Computed values

1. hexagonal gallium(III) nitride, +4.5% [1-100]/[11-20] shear strain: PET-MAD-S 1.6 (machine-learned potential) E(ε) − E(0) 7.847 meV per atom, τ_shear 4.962 GPa
2. tetragonal LaCuSb2 (space group P4/nmm, tetragonal): DFT-r2SCAN lowest q = 0 optical phonon frequency ν_opt (minus sign if imaginary) 31.14 cm-1
3. tetragonal MgCdGe2P4 (space group I-4, tetragonal): PET-OMAD-S (machine-learned potential) G_VRH 31.35 GPa, Hill Young's modulus E_H 81.81 GPa, elastic stiffness coefficient c11 102.1 GPa, elastic stiffness coefficient c12 56.69 GPa, elastic stiffness coefficient c13 55.62 GPa, elastic stiffness coefficient c33 89.47 GPa
4. Hf3S3Se2Te (space group P3m1), +1.5% biaxial strain in the (0001) plane: DFT (LDA) atomic volume 23.1 Å³/atom
5. Be3Hg2Se3Te2 (space group Cm): evGW0@r2SCAN calculated direct gap E_g,dir 1.435 eV
6. triclinic HHgCl3 (space group P-1, triclinic), at a pressure of 3 GPa: r2SCAN+D4 atomic volume 21.0 Å³/atom
7. rhombohedral In3GaAlN5 (space group R3m, rhombohedral): PET-MAD-S 1.6 (machine-learned potential) B_0 156 GPa
8. trigonal TaNb4CN4 (space group P3m1, trigonal): DFT-r2SCAN a 2.969 Å, cell parameter along the c axis 14.36 Å, calculated density 9.402 g cm⁻³, mean distance to the closest neighbouring atom 2.220 Å
9. tetragonal Sn2CuIn (space group P4/mmm, tetragonal): DFT-r2SCAN calculated density 7.614 g cm⁻³, mean distance to the closest neighbouring atom 3.143 Å, a 4.601 Å, cell parameter along the c axis 4.283 Å, Sn-site bond length averaged over the 12 nearest neighbours 3.180 Å
10. RhO2F6 (space group P-1): rVV10 maximum local spin moment 1.209 μB
11. CuAu-ordered copper indium disulfide, ε_biax = +3% in the (110) plane, all other strains zero: BEEF-vdW (remark: without LO-TO splitting) highest phonon wavenumber at q = 0 (without LO–TO splitting) 256 cm-1 [experiment: unstrained CuInS2 (I-42d): highest zone-centre phonon = 328 cm⁻¹ (infrared spectroscopy)]
12. HfNiCuIn (space group F-43m): HISS+SOC B_0 149 GPa
13. In4Au4BiSb3 (space group P-43m), on the lattice of In4Ni4BiSb3: revTPSS calculated band gap 0.00 eV
14. orthorhombic InGa3AsBi3 (space group Amm2, orthorhombic): MACE-MPA-0 (machine-learned potential) (remark: without LO-TO splitting) highest phonon wavenumber at q = 0 (without LO–TO splitting) 202 cm-1
15. rhombohedral Rb3Ag3Sb2 (space group R-3m, rhombohedral): PET-OMat-S+D3(BJ) (machine-learned potential) E_form -0.27 eV/atom
16. rhombohedral InGa2AlP4 (space group R3m, rhombohedral): DFT-r2SCAN (remark: without LO-TO splitting) highest phonon wavenumber at q = 0 (without LO–TO splitting) 452 cm-1